Simulation summary

SevenNet-l3i5 (machine-learned potential) gives BeCd4S5 (space group I-4m2) (remark: without LO-TO splitting) an ω_max(Γ) of 528 cm^-1.
AM05 gives PdNbGe (space group P-62m) a density of states N(E) averaged over approximately E_F ± 0.2 eV of 0.832 states/eV per atom.
PBEsol+SOC predicts that ReCaF6 (space group R-3) has a net magnetization of 0.4 Bohr magnetons per atom.
DFT (r2SCAN) gives SnSc2MgN4 (space group I-42m) (remark: without LO-TO splitting) an ω_max(Γ) of 641 cm^-1.
PET-OMat-S (machine-learned potential) gives InZr5 (space group P-62m) an average volume per atom of 23 Å3/atom.
hybrid DFT (HSE06) predicts that MoP2 (space group C2/m) (biaxially strained by +3% in the (001) plane) has a density of states N(E) averaged over approximately E_F ± 0.2 eV of 0.178 states/eV per atom, an energy relative to the unstrained structure of 30.13 meV/atom and a mean in-plane stress σ_∥ (positive = tensile) of 10.64 GPa.
DFT (r2SCAN) gives MoY6O12 (space group R-3) (+4.5% [11-20]/[1-100] shear strain) a lowest zone-centre optic mode frequency (negative when imaginary) of 106.5 cm^-1, an average high-frequency dielectric constant of 4.459 and a direction-averaged n(0) of 2.111.
r²SCAN+rVV10 predicts that WPbCaO6 (space group P312) has a hole effective mass (harmonic mean over directions) of 3.759 m0.
r²SCAN+rVV10 gives SnAl4Pt (space group P4/mmm) an average volume per atom of 20 Å3/atom.
PET-MAD-S 1.6 (machine-learned potential) predicts that Al4AgTi5 (space group P4/mmm) has an E_f of -0.3 eV/atom.
PET-MAD-S 1.6 (machine-learned potential) predicts that InSc2Se (space group R-3m) (remark: without LO-TO splitting) has an ω_max(Γ) of 259 cm^-1.
DFT (r2SCAN) gives CaCs2I4 (space group I4/mmm) ((001) biaxial strain, ε_∥ = +1.6%, ε_⊥ = 0) a lowest zone-centre optic mode frequency (negative when imaginary) of 16.11 cm^-1, an average high-frequency dielectric constant of 2.874, a direction-averaged n(0) of 1.695 and a birefringence (n_e − n_o) of -0.008.
G0W0+BSE gives Nb2SrBa3O9 (space group P-3m1) (under uniaxial strain of +3% in the [11-20] direction) a lowest direct exciton binding energy of 0.701 eV, an E_opt (first bright exciton) of 4.418 eV and a refractive index n at 589 nm with electron-hole interaction of 2.142.
DFT (PBEsol) predicts that V3Ta2 (space group Fmmm) (at p = 8 GPa) (remark: without LO-TO splitting) has an ω_max(Γ) of 269 cm^-1.
DFT (r2SCAN) predicts that Al3Cu2 (space group P-3m1) has a lowest zone-centre optic mode frequency (negative when imaginary) of 129.7 cm^-1.
vdW-DF gives Pt2HfS3Se3 (space group P3m1) (remark: doubtful) a m_e* of 0.47 m0.
SevenNet-0 (machine-learned potential) gives BaCsCO3F (space group P-6m2) an incompressibility of 34 GPa.
DFT (r2SCAN) predicts that TaZnLaCaO6 (space group Cm) has an E_f of -3.1 eV/atom.
As measured, Zn0.75Mg0.25S (alloy, P63mc) has a band gap of 3.95 eV (film, 300 K, optical transmission). M06-HF gives Zn3MgS4 (space group P-43m) ((001) biaxial strain, ε_∥ = -4.5%, ε_⊥ = 0) a theoretical band gap of 8.5 eV.
DFT (PBEsol) predicts that ZnAg2Br4 (space group I-4) has a hole effective mass (harmonic mean over directions) of 0.995 m0, a Hill shear modulus of 5.87 GPa, a modulus of elasticity (Hill average) of 15.68 GPa, an elastic modulus C11 of 23.54 GPa and an elastic modulus C12 of 17.72 GPa.
SCAN+rVV10 predicts that Sc2MgO4 (space group R3m) has a m_e* of 0.97 m0.
PET-OMat-S (machine-learned potential) predicts that Heusler GaCo2Ta (biaxially strained by -3.6% in the (001) plane) has an energy relative to the unstrained structure of 8.995 meV/atom and a mean in-plane stress σ_∥ (positive = tensile) of -0.728 GPa.
DFT (r2SCAN) gives InAl2Ti6N3 (space group C2/m) an average volume per atom of 14 Å3/atom.
rev-vdW-DF2 predicts that Sb2Se2Te (space group R-3m) (under uniaxial strain of -1% in the [0001] direction) has an energy relative to the unstrained structure of 0.323 meV/atom and a uniaxial normal stress (compression negative) of -0.330 GPa.
DFT (r2SCAN) gives AgPtCa6 (space group Amm2) (under uniaxial strain of +2.25% in the [010] direction) (remark: without LO-TO splitting) an ω_max(Γ) of 198 cm^-1.
DFT (PBEsol) predicts that SnInAgTe2Se2 (space group P1) has a Hill shear modulus of 14.50 GPa, a modulus of elasticity (Hill average) of 37.15 GPa, a largest normal-mode wavenumber at the simulation cell's Brillouin-zone center of 215.7 cm^-1, a formation energy referenced to the I-4 phases of AgInSnTe4 and AgInSnSe4 of 4.393 meV/atom, a Poisson's ratio from the Hill-averaged bulk and shear moduli of 0.281 and a longitudinal sound velocity v_l (polycrystalline) of 2.836 km s⁻¹.
hybrid DFT (HSE06) predicts that IrRh3 (space group Pm-3m) (under uniaxial strain of +3% in the [001] direction) has a density of states N(E) averaged over approximately E_F ± 0.2 eV of 0.901 states/eV per atom, a mean magnitude of the group velocity on the Fermi surface of 6.374 10⁵ m/s, an energy relative to the unstrained structure of 14.91 meV/atom and a uniaxial normal stress (compression negative) of 11.49 GPa.
DFT (PBEsol) predicts that Cs2GeSeTe (space group P21/m) (remark: doubtful) has an ε(0) of 11.
DFT (r2SCAN) gives Ta3Nb4 (space group I4/mmm) (-1.5% biaxial strain in the (110) plane) a (110) out-of-plane strain of 1.765 %.
rSCAN predicts that HfS (space group P63/mmc) (lattice fixed to that of TiS) has a theoretical band gap of 0.0 eV.
DFT (r2SCAN) gives CoRuTa (space group P63/mmc) (at p = 9 GPa) an average volume per atom of 13 Å3/atom.
hybrid DFT (HSE06) predicts that SnAuCd (space group F-43m) (lattice fixed to that of AgAuSn) has a density of states N(E) averaged over approximately E_F ± 0.2 eV of 0.260 states/eV per atom and a mean magnitude of the group velocity on the Fermi surface of 13.36 10⁵ m/s.